Simulation summary

Task: estimate the r²SCAN result for EuPt2 [P63/mmc].
Answer: largest atomic moment 6.80 μB, magnetisation 1.38 T, size of the spin polarisation at Fermi level 66 % and lead of parallel spins over the best other order 28 meV per magnetic atom
In experiments on EuPt2 (Fd-3m), the ordered moment is 7 μB (single crystal, for Eu, magnetization) and the net moment is 2.33 μB/atom (by magnetisation measurements, on a single crystal).

Q: What does r²SCAN give for RhIn4 [#38]?
A: The formation energy is -0.31 eV per atom.

Task: estimate the r²SCAN result for GdWP [#189].
Answer: volume 18.3 Å³ per atom

Task: estimate the HSE06 result for Cs2AgTaS4 [#2].
Answer: calculated band gap 3.19 eV